| Crystal | Symmetry | Case | Method | Remark | Result | lab value |
|---|---|---|---|---|---|---|
| intermetallic VZn3Ga3 | R-3m, #166 | neutral zinc-on-vanadium antisite defect, 28-site supercell, all Δμ = 0 relative to the elemental phases | LDA | doubtful: it includes the strain energy of another functional's geometry | ΔEf 2.54 eV | - |
| lanthanum cobalt iridium germanide LaCoIrGe2 | I-4m2, #119 | neutral lanthanum-on-iridium antisite defect, 25-site supercell, all Δμ = 0 relative to the elemental phases | r²SCAN+rVV10 | - | ΔEf 3.47 eV | - |
| strontium chromate (SrCrO4) | Imma, #74 | - | CHGNet 0.3.0 (machine-learned potential) | - | volume 16.3 Å3/atom | SrCrO4 (P21/c): volume = 14.26 Å³/atom (diffraction) |
| tantalum molybdenum nitride TaMoN | P4/nmm, #129 | (110) facet, 4.3 Å thick film | r²SCAN+SOC | - | density of states within about 0.2 eV of the Fermi energy 0.496 states/eV per atom | - |